Calculated properties

- TaAl (Cmmm): DFT (PBEsol) average DOS within approximately ±0.2 eV of the Fermi level 0.455 states/eV per atom
- rhombohedral AlNbCSi (R3m, rhombohedral): optB88-vdW average DOS within approximately ±0.2 eV of the Fermi level 0.297 states/eV per atom, mean Fermi velocity ⟨v$_F$⟩ 5.656 10⁵ m/s
- rhombohedral indium gallium oxide (InGa$_3$O$_6$) (R32, rhombohedral): DFT (PBEsol) density ρ 6.671 g/cm3, mean distance to the closest neighbouring atom 1.958 Å, unit cell dimension a 5.136 Å, unit cell dimension c 27.46 Å
- rhombohedral manganese iron silicide (Mn$_3$FeSi$_4$) (R3, rhombohedral): DFT (PBE) net magnetic moment μ 0.4 μ_B/atom
- rhombohedral In$_2$TeSe (R3m, rhombohedral): DFT (LDA) lowest zone-centre optic mode frequency (negative when imaginary) 36.28 cm^-1
- CuS (F-43m): DFT (LDA) average DOS within approximately ±0.2 eV of the Fermi level 0.753 states/eV per atom, mean Fermi velocity ⟨v$_F$⟩ 5.329 10⁵ m/s, energy relative to the P63/mmc phase 14.98 meV atom⁻¹
- monoclinic iridium nickel silicide (IrNi$_3$Si$_4$) (Pm, monoclinic): GFN1-xTB (tight binding) (remark: doubtful: it relaxed to a cell whose proportions differ from the given one's by over 8%) lowest zone-centre optic mode frequency (negative when imaginary) 79.31 cm^-1
- Ba2ZrTiO6 (P4/mmm): rigid-ion Morse (force field) elastic stiffness coefficient c$_{44}$ 101.2 GPa
- monoclinic ZnSiO$_3$ (C2/m, monoclinic): MACE-MPA-0 (machine-learned potential) lowest zone-centre optic mode frequency (negative when imaginary) 121.5 cm^-1
- Sc2Ge2S5 (P-3m1): optB88-vdW directional harmonic mean hole mass ⟨1/m$_h$*⟩⁻¹ 0.494 m_e
- hexagonal La2O3 (P-3m1), -4.5% biaxial strain in the (11-20) plane, other dimensions held: DFT (PBEsol) (remark: without LO-TO splitting) top zone-centre optical mode 476 cm^-1 [measured: unstrained La2O3 (P-3m1): highest zone-centre phonon = 408 cm⁻¹ (single crystal, Raman spectroscopy)]
- tetragonal barium zirconium tin oxide (Ba$_2$ZrSnO$_6$) (P4/mmm, tetragonal): DFT (PBE) (remark: without LO-TO splitting) top zone-centre optical mode 672 cm^-1